Simulation summary

crystal; symmetry; case; method; remark; result; observed
orthorhombic Cu2NiSn; Pmmn, No. 59; (001) biaxial strain, ε = +1.5%; PBE; -; volume 14.5 Å³/atom; unstrained Cu2NiSn (Fm-3m): volume = 13.26 Å³/atom (diffraction)
Pb2Bi2O5; P21/c; -; HSE06@PBE; -; calculated band gap 3.12 eV; -
In3PAsSb; Cm; +1.2% biaxial strain in the (100) plane; SevenNet-l3i5 (machine-learned potential); -; volume 31.1 Å³/atom; -
monoclinic Re2N3F3; C2, No. 5; -; PET-MAD-S 1.6 (machine-learned potential); -; bulk modulus 88 GPa; -
cubic GaAl3N4; P-43m, No. 215; (001) biaxial strain, ε = -0.8%; HSE06@PBE; -; calculated band gap 4.64 eV; Al0.75Ga0.25N (alloy, wurtzite, P63mc): band gap = 5.25 eV (film, 300 K, deep-UV photoluminescence)
MnCo3; Pm-3m; -; WC; doubtful; "density of states within about 0.2 eV of the Fermi level 1.885 states/eV per atom; mean Fermi velocity 2.245 10⁵ m/s"; -
Ag4AlVO6; F222; +1% uniaxial strain along [010]; PBE; -; volume 12.5 Å³/atom; -
tetragonal Ag2Cu2PF; P4mm, No. 99; at 10 GPa; LDA; -; "lattice constant a 3.696 Å; lattice constant c 5.552 Å; density 8.600 g/cm³; mean distance to the nearest neighbour 2.267 Å"; -
L10 FePt; P4/mmm; +0.5% biaxial strain in the (001) plane; LDA; -; volume 13.1 Å³/atom; unstrained FePt (P4/mmm): volume = 13.80 Å³/atom (diffraction)
hexagonal InSb; P63mc, No. 186; constrained to the GaSb lattice; B3LYP; -; calculated band gap 1.59 eV; unstrained InSb (zincblende, F-43m): band gap = 0.17 eV (300 K)
orthorhombic AlB3N4; Imm2, No. 44; -; revPBE+D3; -; calculated band gap 2.37 eV; -
tetragonal YOI; P4/nmm, No. 129; constrained to the LaOI lattice; PBE+D3(BJ); -; "lowest optical phonon at the zone centre (negative if imaginary) 37.57 cm⁻¹; mean electronic relative permittivity 4.701; long-wavelength refractive index (mean over directions) 2.168; birefringence (extraordinary less ordinary index) -0.216"; -